We ran WC on the (10-11) surface of Y2C electride (space group R-3m) (6.1 Å film) and found that its workfunction is 1.73 eV. Experimentally, Y2C (R-3m) has a work function of 2.9 eV (polycrystal, photoelectron spectroscopy).
We ran HSE on a (100)-oriented surface of MnBiSe$_3$ (space group P2$_1$/m) (12.0 Å thick film) and found that its workfunction is 5.11 eV.
When a (11$\bar{2}$0)-oriented surface of Cu$_4$ScP$_2$ (space group R$\bar{3}$m) (5.9 Å thick film) is calculated with r²SCAN, the workfunction is 4.58 eV.
We ran r²SCAN on the (110) surface of LiTaRuSi (space group F-43m) (19.1 Å film) and found that its workfunction is 3.60 eV.
When a (110)-oriented surface of PtCo$_2$Fe (space group P4mm) (3.7 Å thick film) is calculated with HSEsol (remark: doubtful: the cells may be in different spin or electronic states, so their differences needn't come from the stated change), the workfunction is 4.64 eV.
When a (010)-oriented surface of Ga$_4$ZrSc (space group Imm2) (6.6 Å thick film) is calculated with GGA-PBEsol, the workfunction is 4.38 eV.
When a (100) slab of Pd$_4$SrSi$_4$ (slab thickness of about 8 Å, indexed in the ordered cell, Pd atoms nearest the surface replaced with Ni) is calculated with HSE12s+SOC, the workfunction is 4.23 eV.
We ran HSE on the (110) surface of AgCu9 (space group P4/m) (12.2 Å film) and found that its workfunction is 4.16 eV.
We ran r²SCAN on a (100)-oriented surface of RuHf$_2$Ge$_2$ (space group P4/mbm) (6.4 Å thick film) and found that its workfunction is 4.25 eV.
When the (100) surface of BaZnIn3 (space group I4mm) (7.1 Å film) is calculated with GGA-PBEsol, the workfunction is 3.65 eV.
We ran LDA on the (100) surface of TiCoGe2 (space group P4/nmm) (3.7 Å film) and found that its workfunction is 4.73 eV.
When the (110) surface of TaRuFeAl (space group F-43m) (4.2 Å film) is calculated with PBEsol+SOC (remark: doubtful), the workfunction is 4.59 eV.
We ran HSE on a (0001)-oriented surface of In$_7$Mg$_2$ (space group P$\bar{3}$1m) (14.6 Å thick film) (remark: doubtful: the k-mesh, or the interpolation on it, may be too coarse) and found that its workfunction is 4.10 eV.
When a (001)-oriented surface of InAg$_2$ (space group Cmcm) (4.8 Å thick film) is calculated with GGA-PBEsol, the workfunction is 4.41 eV.
We ran GGA-PBEsol on the (0001) surface of Ni3S2 (space group R32) (9.3 Å film) and found that its workfunction is 5.34 eV.
We ran vdW-DF3-opt2 on a (110)-oriented surface of SnSeTe (space group Pnma) (7.8 Å thick film) and found that its workfunction is 4.93 eV.
When a (110)-oriented surface of RhLa$_3$Se$_2$ (space group I4/mmm) (12.1 Å thick film) is calculated with optB88-vdW, the workfunction is 2.94 eV.
When a (101)-oriented surface of L10 IrV (space group P4/mmm) (17.4 Å thick film) is calculated with r²SCAN, the workfunction is 4.55 eV.
We ran GGA-PBEsol on a (100)-oriented surface of ordered AlP$_{0.4}$Sb$_{0.6}$ (space group I$\bar{4}$m2) (6.2 Å thick film) and found that its workfunction is 4.96 eV.
When a (10$\bar{1}$1)-oriented surface of Pt$_3$Hf$_2$Mg$_2$ (space group R$\bar{3}$m) (11.7 Å thick film) is calculated with rev-vdW-DF2, the workfunction is 3.46 eV.
When the (100) surface of BaScAu (space group P4/nmm) (12.0 Å film) is calculated with GGA-PBEsol, the workfunction is 2.64 eV.
We ran LDA on a (100)-oriented surface of Co$_5$Ti (space group Cmmm) (7.0 Å thick film) (remark: doubtful) and found that its workfunction is 4.68 eV.
We ran HSE on the (101) surface of La3Ta2N6 (space group I4/mmm) (11.9 Å film) and found that its workfunction is 2.29 eV.
When a (001)-oriented surface of ZrCr$_2$S$_4$ (space group C2/m) (5.4 Å thick film) is calculated with r²SCAN, the workfunction is 4.71 eV.